{"formula": "Hf3V2S10", "sg": "No. 164", "case": "using the Hf3V2Se10 cell parameters", "xc": "LDA", "density of states within about 0.4 eV of the Fermi level [states/eV per atom]": 0.404, "spin polarisation near the Fermi level [%]": 79.03, "largest spin moment on one atom [μB]": 1.170}
{"formula": "HfTi2VO8", "sg": "No. 6", "xc": "BLYP", "largest spin moment on one atom [μB]": 0.981}
{"formula": "cubic disilver oxide", "sg": "No. 224", "xc": "PBEsol", "elastic constant C11 [GPa]": 89.54, "elastic constant C44 [GPa]": -2.13}
{"formula": "VMoC", "sg": "No. 156", "case": "ε_biax = +1% in the (11-20) plane", "xc": "PBE", "computed band gap [eV]": 0.00, "expt.": "unstrained VMoC (hexagonal): band gap 0 eV (a metal, no gap)"}
{"formula": "Mg4HfTiO8", "sg": "No. 17", "xc": "SevenNet-0 (machine-learned potential)", "remark": "without LO-TO splitting", "highest zone-center phonon [cm-1]": 683}
{"formula": "L12 Ni3Pd", "xc": "PBE", "remark": "doubtful", "density of states within about 0.2 eV of the Fermi level [states/eV per atom]": 1.662, "mean Fermi velocity [10⁵ m/s]": 2.291}
{"formula": "C49-titanium disilicide", "xc": "PBEsol", "volume [Å³/atom]": 13.9, "expt.": "TiSi2 (Fddd): volume 14.14 Å³/atom (diffraction)"}
{"formula": "CrTiNbN3", "sg": "No. 156", "case": "ε_biax = -1% in the (0001) plane", "xc": "PBE", "volume [Å³/atom]": 9.6}
{"formula": "InFeO3", "sg": "No. 221", "case": "using the LaFeO3 cell parameters", "xc": "r²SCAN", "magnetic moment [μB/atom]": 0.80}
{"formula": "GaAlBN3", "sg": "No. 156", "xc": "PBEsol", "hole mass (harmonic mean over directions) [m_e]": 0.566}
{"formula": "Li2MgSn", "sg": "No. 194", "xc": "PBEsol", "density [g/cm³]": 3.064, "mean distance to the nearest neighbour [Å]": 2.800, "lattice constant a [Å]": 4.802, "lattice constant c [Å]": 8.516, "mean distance from the Sn site to its 11 nearest neighbours [Å]": 2.972}
{"formula": "TiTaMo6", "sg": "No. 123", "case": "uniaxial strain ∥ [100]: +2%", "xc": "SCAN", "computed band gap [eV]": 0.00}
{"formula": "GeBi2Se2Te2", "case": "2D sheet", "xc": "LDA", "remark": "doubtful", "ionization potential [eV]": 5.36}
{"formula": "B1 cadmium(II) telluride", "xc": "LDA", "formation energy [eV/atom]": -0.26, "expt.": "CdTe (zincblende, F-43m): formation enthalpy -0.479 eV/atom"}
{"formula": "Mn3Co3S8", "sg": "No. 166", "case": "+2.4% equibiaxial strain in (0001), other strain components zero", "xc": "PBE", "magnetic moment [μB/atom]": 0.44}
{"formula": "Y2Pd8GaAl", "sg": "No. 65", "xc": "PBEsol", "volume [Å³/atom]": 17.0}
{"formula": "LaNi2Ge2", "sg": "No. 139", "case": "at 8 GPa", "xc": "LDA", "lattice constant a [Å]": 4.053, "lattice constant c [Å]": 9.463, "density [g/cm³]": 8.581, "mean distance to the nearest neighbour [Å]": 2.470, "expt.": "LaNi2Ge2 (ThCr2Si2-type body-centred tetragonal, I4/mmm) at ambient pressure: a = 4.186, c = 9.904 Å (300 K, powder XRD)"}
{"formula": "ordered Mg0.5Zn0.5O", "sg": "No. 160", "case": "ε_biax = -3% in the (0001) plane", "xc": "PBE", "lattice constant a [Å]": 3.172, "lattice constant c [Å]": 16.24, "density [g/cm³]": 4.282, "mean distance to the nearest neighbour [Å]": 1.967, "shortest distance from Zn to its first shell of neighbours [Å]": 1.985, "longest distance from Zn to its first shell of neighbours [Å]": 1.988}
{"formula": "GeSSe", "case": "2D sheet, uniaxial strain εyy = -1.2%, y in-plane and ⊥ shortest lattice vector", "xc": "r²SCAN", "energy relative to the unstrained cell [meV/atom]": 1.655, "uniaxial stress, positive in tension [N/m]": -1.057}
{"formula": "cubic tricesium antimonide", "sg": "No. 225", "xc": "PBE", "computed smallest direct gap [eV]": 0.967, "expt.": "Cs3Sb (alloy, Fd-3m): band gap 1.6 eV (300 K)"}
{"formula": "In3N2As", "sg": "I-4m2", "xc": "PBE", "density of states within about 0.2 eV of the Fermi level [states/eV per atom]": 0.164, "shear modulus (Hill average) [GPa]": 27.67, "Young's modulus (Hill average) [GPa]": 74.97, "elastic constant C11 [GPa]": 123.2, "elastic constant C12 [GPa]": 66.77, "elastic constant C13 [GPa]": 74.25}
{"formula": "Sc2GaN3", "sg": "Immm", "xc": "LDA", "computed band gap [eV]": 0.76}
{"formula": "Ba2ZrRuO6", "sg": "Fm-3m", "case": "on the lattice of Ba2TiRuO6", "xc": "HSE06", "computed band gap [eV]": 0.00}
{"formula": "CoPdSi2", "sg": "No. 4", "case": "ε_biax = -0.8% in the (001) plane", "xc": "PBE", "longest distance from Co to its first shell of neighbours [Å]": 2.893, "strain normal to the (001) plane [%]": 1.110}
{"formula": "Ru2CoPdSi8", "sg": "No. 160", "case": "at 6 GPa", "xc": "PBE", "density of states within about 0.4 eV of the Fermi level [states/eV per atom]": 0.345}
{"formula": "L21 ZrCo2Sn", "xc": "r²SCAN", "elastic constant C12 [GPa]": 114.8, "elastic constant C44 [GPa]": 101.3, "largest spin moment on one atom [μB]": 1.242, "Poisson's ratio (Hill average)": 0.271, "longitudinal speed of sound in a polycrystal [km/s]": 5.596, "transverse speed of sound in a polycrystal [km/s]": 3.137}
{"formula": "PbMgSSe", "sg": "P4/mmm", "xc": "PBEsol", "density [g/cm³]": 6.039, "mean distance to the nearest neighbour [Å]": 2.847, "lattice constant a [Å]": 4.026, "lattice constant c [Å]": 5.810, "mean distance from the Mg site to its 6 nearest neighbours [Å]": 2.866}
{"formula": "CSi3", "sg": "No. 156", "case": "uniaxial strain ∥ [0001]: -2.4%", "xc": "PBE", "remark": "doubtful", "energy relative to the unstrained cell [meV/atom]": 7.179}
{"formula": "Hf3NbN4", "sg": "No. 166", "case": "ε_biax = -1% in the (0001) plane", "xc": "PBE", "energy relative to the unstrained cell [meV/atom]": 3.400, "mean in-plane stress, positive in tension [GPa]": -4.595}
{"formula": "germanium(II) sulfide", "sg": "No. 216", "xc": "LDA", "formation energy [eV/atom]": 0.04, "expt.": "GeS (Pnma): formation enthalpy -69 kJ/mol (298 K)"}
{"formula": "Na3Cl2I", "sg": "P-3m1", "case": "+2.4% biaxial strain in the (0001) plane, other dimensions held", "xc": "PBE", "energy relative to the unstrained cell [meV/atom]": 3.415, "mean in-plane stress, positive in tension [GPa]": 1.043}
{"formula": "Tl2SiSe3", "sg": "P-1", "xc": "PBEsol", "computed band gap [eV]": 1.33, "expt.": "Tl2SiSe3 (phase not stated): band gap 2.1 eV"}